| Compound | Symmetry | Case | expt. | Method | Remark | Result |
|---|---|---|---|---|---|---|
| Ga2AlSb3 | C2/m | biaxial ε_∥ = -1%, (001) plane | - | GGA-PBEsol | - | mean density of states in a window of roughly ±0.2 eV centred on E_F 0.352 states/eV per atom; strain energy per atom 2.093 meV atom⁻¹; average in-plane stress (tensile positive) -1.423 GPa |
| Co2Ni3Cu2 | Cm | +0.8% uniaxial strain along [001] | - | PET-OMat-S (machine-learned potential) | - | strain energy per atom 0.319 meV atom⁻¹; applied uniaxial stress (σ > 0 for tension) 1.176 GPa |
| zincblende NbN | F-43m | - | NbN (Fm-3m): volume 10.52 Å³/atom (diffraction) | SevenNet-l3i5 (machine-learned potential) | - | average volume per atom 13.7 Å3/atom |
| Sn5Cd3O8 | Cm | biaxial ε_∥ = +1.2%, (001) plane | - | rVV10 | - | average volume per atom 18.4 Å3/atom |
| InBTeF4 | F-43m | - | - | DFT-LDA | doubtful | mean density of states in a window of roughly ±0.2 eV centred on E_F 0.089 states/eV per atom |
| theta-Al2O3 | - | - | - | mBJ | - | electron effective mass m* 0.43 m₀ |
| h-BN | - | - | - | r2SCAN+rVV10 | - | electron effective mass m* 0.54 m₀ |
| monoclinic ZrO2 | - | +1.6% (010) biaxial strain, out-of-plane dimension fixed | unstrained ZrO2 (monoclinic, P21/c): smallest direct gap 5.3 eV (electron energy loss spectroscopy) | PBE0@PBE | - | calculated minimum direct band gap 6.409 eV |